Calculated properties

Compound, Symmetry, System, Theory, Mean atomic volume [Å3/atom], experimental value
hexagonal lithium antimonide, P6₃/mmc, 1.5 GPa, MACE-MPA-0 (machine-learned potential), 18.8, Li3Sb (P63/mmc) at ambient pressure: volume 19.88 Å³/atom (diffraction)